Calculated properties

[r²SCAN+D4] cubic spinel CdCr2O4: average volume per atom = 11.3 Å^3/atom [measured: volume = 11.34 Å³/atom (diffraction)]
[PBE0] LuSi in Cmcm: average volume per atom = 20.0 Å^3/atom
[PBEsol] MgCu2-type NdPt2: average volume per atom = 19.0 Å^3/atom [measured: volume = 18.98 Å³/atom (diffraction)]
[PBEsol] TlSe-type TlS: average volume per atom = 25.3 Å^3/atom [measured: volume = 25.76 Å³/atom (diffraction)]
[PBE+D3] chalcopyrite AgAlSe2: average volume per atom = 24.2 Å^3/atom [measured: volume = 23.83 Å³/atom (diffraction)]
[r²SCAN+rVV10] body-centered tetragonal NbO2 in I41/a: average volume per atom = 11.7 Å^3/atom [measured: volume = 11.68 Å³/atom (diffraction)]
[PBE0] GaNb4S8 in F-43m: average volume per atom = 19.1 Å^3/atom [measured: volume = 19.15 Å³/atom (50 K, diffraction)]
[HSE06] FeB-type TiB: average volume per atom = 10.4 Å^3/atom [measured: volume = 10.67 Å³/atom (diffraction)]
[MS2] CePt2 in Fd-3m: average volume per atom = 18.9 Å^3/atom
[r²SCAN+rVV10] chalcopyrite LiInTe2: average volume per atom = 32.7 Å^3/atom
[r²SCAN+D4] Y3Sc2Al3O12 in Ia-3d: average volume per atom = 11.6 Å^3/atom [measured: volume = 11.55 Å³/atom (diffraction)]
[HSEsol] orthorhombic YFeO3 in Pnma: average volume per atom = 10.9 Å^3/atom [measured: volume = 11.19 Å³/atom (diffraction)]
[PBEsol] ThSi in Pnma: average volume per atom = 23.5 Å^3/atom [measured: volume = 24.08 Å³/atom (diffraction)]
[optB86b-vdW] Ba2BiInSe5 in Cmc21: average volume per atom = 30.3 Å^3/atom [measured: volume = 30.29 Å³/atom (293 K, diffraction)]
[PET-OMATPES (a learned potential that was trained on r²SCAN), at its own relaxed structure and not DFT's] K2B4O7 in P-1: average volume per atom = 11.9 Å^3/atom [measured: volume = 11.92 Å³/atom (diffraction)]
[B3LYP] BaGd2ZnO5 in Pnma: average volume per atom = 14.8 Å^3/atom [measured: volume = 14.34 Å³/atom (diffraction)]
[PBE+D3] Cs2HgSe2 in Pbam: average volume per atom = 40.7 Å^3/atom [measured: volume = 39.83 Å³/atom (100 K, diffraction)]
[r²SCAN-L] Tl3AsS4 fangite: average volume per atom = 28.8 Å^3/atom [measured: volume = 27.39 Å³/atom (diffraction)]
[BLYP] PrLuSe3 in Cmcm: average volume per atom = 28.1 Å^3/atom [measured: volume = 25.67 Å³/atom (193 K, diffraction)]
[revPBE] NaCl-type UN: average volume per atom = 14.6 Å^3/atom [measured: volume = 14.56 Å³/atom (diffraction)]
[r²SCAN] Heusler Ni2TiSn: average volume per atom = 13.9 Å^3/atom [measured: volume = 14.11 Å³/atom (diffraction)]
[PET-MAD (a learned potential that was trained on r²SCAN), at its own relaxed structure and not DFT's] BeAl6O10 in P21/c: average volume per atom = 8.7 Å^3/atom
[HSE06] Ba2YCu4O8 in Cmmm: average volume per atom = 13.6 Å^3/atom [measured: volume = 13.42 Å³/atom (11 K, diffraction)]
[BLYP] K3Ta2AsS11 in Cc (remark: it relaxed far from the starting structure): average volume per atom = 29.5 Å^3/atom [measured: volume = 24.22 Å³/atom (100 K, diffraction)]